Computed values

Q: What does TASK give for Ca3PSb [Pmmn]?
A: The hole mass (harmonic mean over directions) is 0.572 m_e and the median energy of the optical transitions is 4.636 eV.

Q: What does r²SCAN give for WNiP [P-62m, #189] (under uniaxial strain of -3.6% in the [0001] direction, other dimensions fixed)?
A: The mean distance to the nearest neighbour is 2.285 Å, the shortest distance from W to its first shell of neighbours is 2.398 Å and the longest distance from W to its first shell of neighbours is 3.021 Å.

Task: estimate the PBEsol result for MnCoGe [P63/mmc].
Answer: volume 11.7 Å³ per atom

Task: estimate the PBEsol result for Li2InGaSe2Te2 [P1, #1].
Answer: mean electron effective mass 0.14 electron masses

Q: What does PBEsol give for Pb3ZnSSe3 [Cm]?
A: The volume is 27.0 Å³ per atom.

Q: What does PET-MAD-S 1.6 (machine-learned potential) give for Sc3InAlN5 [R3m, #160] (at 6 GPa)?
A: The volume is 10.6 Å³ per atom.

Q: What does HSE06 give for α-tungsten(VI) oxide [P4/ncc, #130] (+0.75% [001] uniaxial strain)?
A: The theoretical smallest direct gap is 2.201 eV and the median energy of the optical transitions is 5.921 eV.
Experiment gives unstrained WO3 (P21/c) a smallest direct gap of 3.5 eV (direct optical gap, photoelectrochemical).

Q: What does PBEsol give for Fe4Pt3Mn [C2/m]?
A: The mean distance from the Mn site to its 12 nearest neighbours is 2.633 Å.

Task: estimate the HSE06 result for Cs2CuBiCl6 [I4/mmm, #139] (in the Cs2CuAuCl6 lattice).
Answer: theoretical smallest direct gap 3.088 eV

Q: What does MS1 give for In2AlPAs2 [P3m1, #156]?
A: The mean electron effective mass is 0.06 electron masses.

Q: What does PET-OMAD-S (machine-learned potential) give for LiZrPd2 [P6_3/mmc, #194]?
A: The elastic constant C44 is 41.24 GPa, the Poisson's ratio (Hill average) is 0.343, the longitudinal speed of sound in a polycrystal is 4.701 km/s, the transverse speed of sound in a polycrystal is 2.298 km/s and the elastic Debye temperature is 303.6 K.

Q: What does r²SCAN give for Ag3AsSe3 [R3c] (-1.5% biaxial strain in the (0001) plane)?
A: The lattice constant a is 11.20 Å, the lattice constant c is 9.222 Å, the density is 6.320 g/cm³, the mean distance to the nearest neighbour is 2.480 Å, the shortest distance from Ag to its first shell of neighbours is 2.546 Å and the longest distance from Ag to its first shell of neighbours is 2.849 Å.
Experiment gives unstrained Ag3AsSe3 (R3c) a = 11.299, c = 8.759 Å (diffraction).

Task: estimate the optB88-vdW result for Pt6Cu2Zn [Fmmm].
Answer: density of states within about 0.2 eV of the Fermi level 0.932 states/eV per atom

Q: What does SevenNet-l3i5 (machine-learned potential) give for YAg7O12 [Im-3, #204] (remark: without LO-TO splitting)?
A: The highest zone-center phonon frequency is 500 cm⁻¹.

Q: What does mBEEF give for Ti6MoCo5 [Immm, #71] (remark: doubtful: it includes the strain energy of another functional's geometry)?
A: The formation energy is -0.46 eV per atom.

Q: What does rev-vdW-DF2 give for V2S3Se [P3m1] (on the lattice of Cr2S3Se)?
A: The net magnetic moment is 0.17 μB per atom.